Calculated properties

GaAl6As5Sb2 (R3m) by DFT (PBEsol) => lowest optical phonon frequency at Γ (imaginary shown as negative) 33.47 cm-1, mean phonon thermal conductivity κ_ph at a temperature of 300 K 23.49 W/(m K), κ_L (⊥ c, 300 K) 27.99 W/(m K), c-axis lattice thermal conductivity at 300 K 14.50 W/(m K), κ_l,avg (300 K, no isotope scattering) 23.74 W/(m K)
TaTiW2 (Fm-3m) by DFT (PBEsol) => C44 72.17 GPa, Poisson's ratio (Hill) 0.361, polycrystalline longitudinal sound velocity 4.616 km s⁻¹, polycrystalline transverse sound velocity 2.151 km s⁻¹, Debye characteristic temperature from elastic data 285.8 K
Cs2TlVSe4 (I-42m), 0.5 GPa by HSE06 hybrid DFT => computed minimum direct energy gap 2.488 eV
Ca2MgSbAs (Cmc21) by PET-OMat-S (machine-learned potential) (remark: without LO-TO splitting) => top zone-centre optical mode 281 cm-1
NbCoPb (F-43m), using the NbIrPb cell parameters by DD-PBE0 => computed energy gap 1.0 eV
ScWN3 (R3c) by r2SCAN meta-GGA => theoretical density 7.781 g/cm³, ⟨d_NN⟩ 1.933 Å, unit-cell parameter a 5.318 Å, unit-cell edge length c 14.16 Å, mean distance d_avg of the 6 nearest atoms from the Sc site 2.227 Å
chalcopyrite CuGaTe2 by AM05 => lowest optical phonon frequency at Γ (imaginary shown as negative) 56.46 cm-1
Na2LiIrBr6 (P-3m1) by r2SCAN meta-GGA (remark: without LO-TO splitting) => top zone-centre optical mode 263 cm-1
Ti2IrSi3 (P4/mmm) by TM => enthalpy of formation -0.6 eV/atom
SrO2 (Pa-3) by DD-PBE0 => computed minimum direct energy gap 6.920 eV
Sc2Co3PtAg2 (Fmmm) by r2SCAN meta-GGA => avg. distance from Co to its 12 NNs 2.774 Å
LuNi2Si2 (I4/mmm), under uniaxial strain of -1% in the [100] direction by DFT (PBEsol) (remark: without LO-TO splitting) => top zone-centre optical mode 438 cm-1
BaHfBi2 (R-3m) by r2SCAN meta-GGA => average volume per atom 34 Å^3/atom
SrScGa (P4/nmm) by PET-OMAD-S (machine-learned potential) (remark: without LO-TO splitting) => top zone-centre optical mode 202 cm-1
HfMoCN (Pmn21) by DFT (PBEsol) => enthalpy of formation -0.6 eV/atom
ZnS (R3m) by Stillinger-Weber (force field) (remark: without LO-TO splitting) => top zone-centre optical mode 474 cm-1; vs experiment: ZnS (F-43m): highest zone-centre phonon = 277 cm⁻¹ (Raman scattering at room temperature)
Ti2TaMo3 (Cmm2) by PET-OMAD-S (machine-learned potential) => shear modulus (VRH average) 28.42 GPa, modulus of elasticity (Hill average) 80.97 GPa, Poisson's ratio (Hill) 0.424, polycrystalline longitudinal sound velocity 4.681 km s⁻¹, polycrystalline transverse sound velocity 1.696 km s⁻¹, Debye characteristic temperature from elastic data 228.5 K
Rb2CaCl2I2 (I4/mmm), at 6 GPa by r2SCAN+D4 => average volume per atom 31 Å^3/atom
Mg4IrPdIn2 (P-6m2) by MACE-MPA-0 (machine-learned potential) => enthalpy of formation -0.4 eV/atom
Fe4HfSi3 (P4/mmm), biaxial ε_∥ = -1%, (001) plane by MS-PBEl => average volume per atom 11 Å^3/atom
Y2AgAuS4 (Pm) by DFT (PBEsol) (remark: doubtful: the cell and its end members may not have kept one structure) => alloy formation enthalpy from the P2/m parent compounds YAgS2 and YAuS2 3.319 meV/atom
Co2PdPt (P4/mmm) by DFT-LDA => total magnetic moment per atom 1.1 μ_B/atom
TaNS (R-3m) by r2SCAN+D3(BJ) => enthalpy of formation -1.3 eV/atom
AlN (P42/mnm), biaxial ε_∥ = +2%, (110) plane by TASK => computed minimum direct energy gap 5.252 eV; vs experiment: AlN (F-43m): smallest direct gap = 5.93 eV (film, spectroscopic ellipsometry)